Q: What does r²SCAN give for DyB2C2 in P4/mbm, No. 127 (remark: metallic, and in good metals electrons carry most of the heat)?
A: The Pugh's ratio B/G is 1.40, the v$_{l}$ is 7.36 km/s, the transverse speed of sound is 4.45 km/s, the average elastic wave velocity v$_{m}$ is 4.92 km/s, the T$_{D}$ is 677 K and the minimal lattice thermal conductivity (k$_{min}$) is 1.9 W m⁻¹ K⁻¹.

Task: estimate the r²SCAN result for SrIn in I4/mmm (remark: metallic, and in good metals electrons carry most of the heat).
Answer: Pugh's ratio B/G 1.53, v$_{l}$ 3.39 km/s, transverse speed of sound 2.01 km/s, average elastic wave velocity v$_{m}$ 2.22 km/s, T$_{D}$ 206 K and minimal lattice thermal conductivity (k$_{min}$) 0.40 W m⁻¹ K⁻¹

Task: estimate the r2SCAN+rVV10 result for ordered K$_{0.5}$Li$_{0.5}$SbSe$_{2}$ in Cmcm.
Answer: magnitude of the Li quadrupole coupling constant 0.090 MHz, max. NQR freq. (Li) 0.052 MHz, principal component of the electric field gradient at the antimony site 1.75 ×10²¹ V/m², Sb quadrupolar asymmetry parameter η$_{Q}$ 0.46, magnitude of the Sb quadrupole coupling constant 22.9 MHz and max. NQR freq. (Sb) 6.62 MHz

Task: estimate the r²SCAN result for Sc$_{2}$MnAlC in P4/mmm.
Answer: ρλ product along the least favorable axis 35.8 ×10⁻¹⁶ Ω m²

Task: estimate the r²SCAN result for BaZn$_{11}$Al in C2/m.
Answer: imaginary part of the dielectric constant due to interband transitions at 0.5 eV 84, imaginary part of the dielectric constant due to interband transitions at 0.75 eV 69, imaginary part of the dielectric constant due to interband transitions at 1 eV 69, imaginary part of the dielectric constant due to interband transitions at 1.25 eV 63, imaginary part of the dielectric constant due to interband transitions at 1.5 eV 54 and imaginary part of the dielectric constant due to interband transitions at 2 eV 38

Task: estimate the r²SCAN result for VNi$_{5}$Ir$_{6}$ in Immm.
Answer: vanadium 3d occupation number per atom 3.9, barycentre of the filled part of the V 3d band referenced to the Fermi energy -2.71 eV, nickel 3d occupation number per atom 8.7, barycentre of the filled part of the Ni 3d band referenced to the Fermi energy -2.19 eV, iridium 5d occupation number per atom 8.0 and barycentre of the filled part of the Ir 5d band referenced to the Fermi energy -3.59 eV

Q: What does r²SCAN give for ordered Zr$_{0.5}$Ti$_{0.5}$As$_{0.5}$P$_{0.5}$ in P-6m2?
A: The position of the reflectivity dip is 430 nm and the reflectance at the dip is 44 %.

Task: estimate the HSE result for CaFeSbO$_{5}$ in C2/c.
Answer: largest magnitude of the magnetisation integrated over one Fe-centred atomic sphere 3.81 μB and largest magnitude of the magnetisation integrated over one O-centred atomic sphere 0.14 μB

Task: estimate the r²SCAN result for Gd$_{4}$B$_{4}$O$_{11}$F$_{2}$ in C2/c.
Answer: elastic constant C$_{46}$ -4.8 GPa

Q: What does r²SCAN give for Cu$_{2}$AgIn in Fm-3m?
A: The R(450 nm) is 47 %, the R(550 nm) is 27 %, the R(633 nm) is 94 % and the R(650 nm) is 94 %.

Task: estimate the r²SCAN result for Y2NS in R-3m.
Answer: ρλ product along the least favorable axis 20.6 ×10⁻¹⁶ Ω m²

Task: estimate the r²SCAN result for Mg$_{3}$InGa$_{4}$ in Pmma.
Answer: R(450 nm) 85 %, R(550 nm) 85 %, R(633 nm) 85 % and R(650 nm) 86 %

Task: estimate the r²SCAN result for Ti$_{2}$RhPt in P4/mmm.
Answer: magnetic moment 0.0 μB/atom

Task: estimate the r²SCAN result for V$_{5}$RhGe$_{2}$ in P-4m2.
Answer: elastic constant C$_{11}$ 347 GPa, elastic constant C$_{12}$ 150 GPa, elastic constant C$_{13}$ 118 GPa, elastic constant C$_{33}$ 426 GPa, elastic constant C$_{44}$ 99.7 GPa and elastic constant C$_{66}$ 109 GPa

In experiments on GaPO4 (P3121), the density is 3570 kg/m³.
Task: estimate the r²SCAN result for GaPO$_{4}$ (gallium(III) phosphate) in R-3.
Answer: mass per unit volume 1.94 g/cc

Task: estimate the r²SCAN result for SrScAg$_{2}$ in P4/mmm.
Answer: R(450 nm) 44 %, R(550 nm) 49 %, R(633 nm) 43 % and R(650 nm) 44 %

Q: What does HSE give for RbZnIF$_{2}$ in Cmcm?
A: The calculated smallest valence-to-conduction band separation at the same k-point is 4.36 eV, the calculated band gap with SOC is 4.08 eV and the calculated smallest same-k valence-to-conduction gap with SOC is 4.08 eV.

Q: What does r²SCAN give for ScAgAu2Zn2 in P-3m1?
A: The Re ε$_{r}$ at 633 nm wavelength is -10 and the ε″(633 nm) is 13.

In the lab, Au0.5Ag0.5 (alloy, Fm-3m) shows a plasma energy of 9.02 eV (film, Drude term of a Drude plus two-critical-point model).
Task: estimate the r²SCAN result for AgAu in Pmma.
Answer: bare Drude plasma energy 8.21 eV, smallest eigenvalue of the unscreened plasma frequency tensor 7.91 eV, plasmonic quality factor −ε$_{1}$/ε$_{2}$ at 633 nm 4.3, α$_{s}$ (opaque sample) 17 %, visible transmittance T$_{vis}$ at a film thickness of 10 nm 56 % and hyperbolic bandwidth 0.00 eV

Q: What does r2SCAN+rVV10 shifted to the HSE06 gap give for C17H17N3Zn in C2/c?
A: The calculated absorption onset relative to the band gap is 0.02 eV, the threshold energy for direct absorption of 10 per micrometer is 2.73 eV, the direct-transition absorption coefficient α(589 nm) is 0.00 per μm and the ideal solar cell efficiency η (thickness L = 0.5 μm, direct absorption) is 8.3 %.

Task: estimate the r2SCAN shifted to the HSE06 gap result for MgGa2GeN4 in I-42m.
Answer: threshold energy for direct absorption of 1 per micrometer 3.48 eV, calculated absorption onset relative to the band gap 0.05 eV, threshold energy for direct absorption of 10 per micrometer 4.35 eV, direct-transition absorption coefficient α(589 nm) 0.00 per μm and ideal solar cell efficiency η (thickness L = 0.5 μm, direct absorption) 1.4 %

Task: estimate the HSE result for K$_{2}$NaCo(CN)$_{6}$ in P2$_{1}$/c.
Answer: calculated E$_{gap}$ 6.9 eV

Task: estimate the r²SCAN result for BaMg6Ga4 in P-6m2.
Answer: imaginary part of the dielectric constant due to interband transitions at 3 eV 14 and imaginary part of the dielectric constant due to interband transitions at 5 eV 2.5

Task: estimate the r2SCAN+U result for Ag2PbNpI8 in P-1.
Answer: neptunium 5f occupation number per atom 3.9, occupied Np 5f band center relative to the valence band maximum -1.84 eV, iodine 5p occupation number per atom 5.3 and occupied I 5p band center relative to the valence band maximum -1.77 eV